DFT results

With DFT-r2SCAN, we obtain for Ga$_{3}$BP$_{3}$Bi in Amm2 (remark: without LO-TO splitting) a maximum zone-center phonon frequency (no LO-TO splitting) of 624 cm-1.
Calculations on In$_{3}$Sn in Pmmn with PET-OMAD-S (machine-learned potential) (remark: doubtful: it relaxed to a cell whose proportions differ from the given one's by over 8%; without LO-TO splitting) yield a maximum zone-center phonon frequency (no LO-TO splitting) of 110 cm-1.
Calculations on Cd$_{4}$SSe$_{2}$Te in R3m (using the Hg$_{4}$SSe$_{2}$Te cell parameters) with DFT-PBEsol (remark: without LO-TO splitting) yield a maximum zone-center phonon frequency (no LO-TO splitting) of 260 cm-1.
With DFT-PBEsol, we obtain for Sn2GeSiO8 in Cmmm (remark: without LO-TO splitting) a maximum zone-center phonon frequency (no LO-TO splitting) of 801 cm-1.
With SevenNet-0 (machine-learned potential), we obtain for PbO$_{2}$ in C2/m (under 6 GPa pressure) (remark: without LO-TO splitting) a maximum zone-center phonon frequency (no LO-TO splitting) of 627 cm-1. Experiment gives PbO2 (P42/mnm) at ambient pressure a highest zone-centre phonon of 653 cm⁻¹ (Raman).
With DFT-r2SCAN, we obtain for K3 Rb1 S2 in P4̄m2, No. 115 (remark: without LO-TO splitting) a maximum zone-center phonon frequency (no LO-TO splitting) of 188 cm-1.
With DFT-HSE06, we obtain for AgTi4 in I4/mmm (+1.5% shear strain between [100] and [001]) (remark: without LO-TO splitting) a maximum zone-center phonon frequency (no LO-TO splitting) of 272 cm-1.
Calculations on RhCu5 in Cmmm (+1.8% shear strain between [100] and [001]) with PET-MAD-S 1.6 (machine-learned potential) (remark: without LO-TO splitting) yield a maximum zone-center phonon frequency (no LO-TO splitting) of 250 cm-1.
With DFT-HSE06, we obtain for TiRu$_{2}$IrAl$_{2}$ in Cmmm (remark: without LO-TO splitting) a maximum zone-center phonon frequency (no LO-TO splitting) of 368 cm-1.
With DFT-r2SCAN, we obtain for Sc$_{3}$AlSi$_{2}$ in Immm (remark: without LO-TO splitting) a maximum zone-center phonon frequency (no LO-TO splitting) of 373 cm-1.
With r²SCAN+rVV10, we obtain for WSnS2Se2 in P-3m1 (remark: without LO-TO splitting) a maximum zone-center phonon frequency (no LO-TO splitting) of 377 cm-1.
With PET-OMAD-S (machine-learned potential), we obtain for BaPb2N2 in P-3m1 (on the lattice of BaCd2N2) (remark: without LO-TO splitting) a maximum zone-center phonon frequency (no LO-TO splitting) of 430 cm-1.
With DFT-PBEsol, we obtain for Sr$_{2}$Ag$_{2}$Al in Immm (remark: without LO-TO splitting) a maximum zone-center phonon frequency (no LO-TO splitting) of 232 cm-1.
Calculations on SbTe5 in P2/m (+3% biaxial strain in the (001) plane) with DFT (LDA) (remark: without LO-TO splitting) yield a maximum zone-center phonon frequency (no LO-TO splitting) of 141 cm-1.
With HSE06+D3(BJ), we obtain for C$_{2}$HgN$_{2}$S$_{2}$ in P2$_{1}$/c (remark: without LO-TO splitting) a maximum zone-center phonon frequency (no LO-TO splitting) of 2258 cm-1. Measurements on C2HgN2S2 (C2/m) find a highest zone-centre phonon of 2112 cm⁻¹ (Raman spectroscopy).
With PET-MAD-S 1.6 (machine-learned potential), we obtain for InGa$_{2}$PBi$_{2}$ in P3m1 (remark: without LO-TO splitting) a maximum zone-center phonon frequency (no LO-TO splitting) of 325 cm-1.
With r²SCAN+rVV10, we obtain for PbBr$_{2}$ in P3m1 (remark: without LO-TO splitting) a maximum zone-center phonon frequency (no LO-TO splitting) of 147 cm-1.
Calculations on Al$_{2}$B$_{2}$AsBi$_{3}$ in C2 with SevenNet-0 (machine-learned potential) (remark: without LO-TO splitting) yield a maximum zone-center phonon frequency (no LO-TO splitting) of 572 cm-1.
With r²SCAN+rVV10, we obtain for Pb$_{2}$TeSe$_{6}$ in C2/m (remark: without LO-TO splitting) a maximum zone-center phonon frequency (no LO-TO splitting) of 180 cm-1.
Calculations on Sr$_{2}$CdSn$_{3}$ in Cm with MACE-MPA-0 (machine-learned potential) (remark: without LO-TO splitting) yield a maximum zone-center phonon frequency (no LO-TO splitting) of 119 cm-1.
Calculations on Ba2HgO2Cl2 in C2/m with r²SCAN+D3(BJ)-ATM (remark: without LO-TO splitting) yield a maximum zone-center phonon frequency (no LO-TO splitting) of 603 cm-1.
Calculations on ZrRuRhGa in F$\bar{4}$3m with SevenNet-l3i5 (machine-learned potential) (remark: without LO-TO splitting) yield a maximum zone-center phonon frequency (no LO-TO splitting) of 178 cm-1.
With DFT-PBEsol, we obtain for CsCu$_{2}$BiCl$_{6}$ in R$\bar{3}$ (remark: without LO-TO splitting) a maximum zone-center phonon frequency (no LO-TO splitting) of 278 cm-1.
Calculations on AgCuTl$_{2}$S$_{4}$ in I$\bar{4}$2m (ε$_{biax}$ = +2.4% in the (001) plane) with PET-MAD-S 1.6 (machine-learned potential) (remark: without LO-TO splitting) yield a maximum zone-center phonon frequency (no LO-TO splitting) of 289 cm-1.
With DFT-r2SCAN, we obtain for Ca$_{2}$MgSbAs in Cmc2$_{1}$ (remark: without LO-TO splitting) a maximum zone-center phonon frequency (no LO-TO splitting) of 297 cm-1.
With HISS, we obtain for MgZr$_{2}$Rh in P4mm (under 6 GPa pressure) (remark: without LO-TO splitting) a maximum zone-center phonon frequency (no LO-TO splitting) of 318 cm-1.
Calculations on Pd$_{3}$PtGe$_{4}$ in Pm with DFT-PBEsol (remark: without LO-TO splitting) yield a maximum zone-center phonon frequency (no LO-TO splitting) of 244 cm-1.
Calculations on InGa$_{2}$N$_{2}$As in Imm2 (ε$_{biax}$ = -0.75% in the (001) plane) with MACE-MPA-0 (machine-learned potential) (remark: doubtful: it relaxed to a cell whose proportions differ from the given one's by over 8%; without LO-TO splitting) yield a maximum zone-center phonon frequency (no LO-TO splitting) of 453 cm-1.
Calculations on RhPt in P4/nmm with DFT-r2SCAN (remark: without LO-TO splitting) yield a maximum zone-center phonon frequency (no LO-TO splitting) of 234 cm-1.
Calculations on Cs$_{2}$ScAlTe$_{4}$ in C2 (ε$_{biax}$ = +3% in the (001) plane) with SOGGA11 (remark: doubtful: it relaxed to a cell whose proportions differ from the given one's by over 8%; without LO-TO splitting) yield a maximum zone-center phonon frequency (no LO-TO splitting) of 325 cm-1.
Calculations on Sc$_{2}$CH$_{2}$ in P$\bar{3}$m1 (ε$_{biax}$ = -0.5% in the (0001) plane) with DFT-PBEsol (remark: without LO-TO splitting) yield a maximum zone-center phonon frequency (no LO-TO splitting) of 1146 cm-1.
Calculations on cubic TiS$_{2}$ (ε$_{biax}$ = -0.75% in the (110) plane) with PET-MAD-S 1.6+D3(BJ) (machine-learned potential) (remark: without LO-TO splitting) yield a maximum zone-center phonon frequency (no LO-TO splitting) of 402 cm-1.